| crystal | space group | system | method | remark | result | experiment |
|---|---|---|---|---|---|---|
| ordered PbS₀.₂Se₀.₄Te₀.₄ | R3m, rhombohedral | - | DFT-HSE06 | - | theoretical band gap Eg 0.9 eV | - |
| GaIn6N2As5 | R3m | - | PET-OMat-S (machine-learned potential) | - | formation energy 0.0 eV atom⁻¹ | - |
| GeAs₄STe₆ | P3̄m1, trigonal | - | rVV10 | - | stiffness matrix element C13 26.04 GPa; stiffness matrix element C33 46.69 GPa; stiffness matrix element C44 27.11 GPa; Poisson's ratio (Voigt–Reuss–Hill average) 0.240; longitudinal acoustic velocity (polycrystalline average) 3.585 km s⁻¹; vt (polycrystal) 2.098 km s⁻¹ | - |
| ZrMo₂SiC₄ | P3m1, trigonal | +0.5% biaxial strain in the (10-10) plane | DFT-r2SCAN | - | electronic DOS in a window of about ±0.2 eV centered on the Fermi energy 0.321 states/eV per atom; total energy per atom referenced to zero strain 0.551 meV per atom; average of the two in-plane principal stresses (tension taken as positive) 1.425 GPa | - |
| ordered Mg₀.₈Zn₀.₂O | R3̄m, rhombohedral | - | DFT-HSE06 | - | theoretical direct band gap 5.312 eV | - |
| Y₃Ir₂CuAl₃ | P6̄2m, hexagonal | - | DFT-PBEsol | - | V/N 18 Å³ per atom | - |
| Ta₃ZrW₂C₃ | P3m1, trigonal | - | DFT-HSE06 | - | V/N 14 Å³ per atom | - |
| Mg2AgGaSe4 | I-42m | +1.12% shear strain between [100] and [001] | DFT-PBEsol | - | total energy per atom referenced to zero strain 0.216 meV per atom; shear stress σs 0.245 GPa | - |
| In4GaPAs4 | Imm2 | - | DFT-r2SCAN | doubtful: the gap is so narrow that the bands may be inverted | CBM effective mass 0.02 m₀ | - |
| Hf₂ZrSeTe₅ | P3m1, trigonal | at 4 GPa | rVV10 | - | lowest q = 0 optical phonon frequency ν_opt (minus sign if imaginary) 27.01 cm⁻¹ | - |
| ordered Zn₀.₅Mg₀.₅Se₀.₂₅Te₀.₇₅ | R3m, rhombohedral | +2% uniaxial strain along [11-20] | GW (G0W0 from r²SCAN) | - | theoretical direct band gap 2.707 eV | - |
| CsBi₂F₇ | Cmmm, orthorhombic | -0.75% uniaxial strain along [001] | DFT-PBEsol | - | lowest q = 0 optical phonon frequency ν_opt (minus sign if imaginary) -32.60 cm⁻¹ | - |
| TaNbAsN | Pc | - | PET-OMAD-S (machine-learned potential) | without LO-TO splitting | ω_max(Γ) 769 cm⁻¹ | - |
| Lu₂CrAuC | P4/mmm, tetragonal | at 4 GPa | DFT-HSE06 | - | lowest q = 0 optical phonon frequency ν_opt (minus sign if imaginary) 59.19 cm⁻¹ | - |
| ScNb₂Zn | P4/mmm, tetragonal | - | HISS | - | V/N 18 Å³ per atom | - |
| MnIr | Pmma | - | PET-OMat-S (machine-learned potential) | - | V/N 13 Å³ per atom | MnIr (P4/mmm): volume = 13.53 Å³/atom (diffraction) |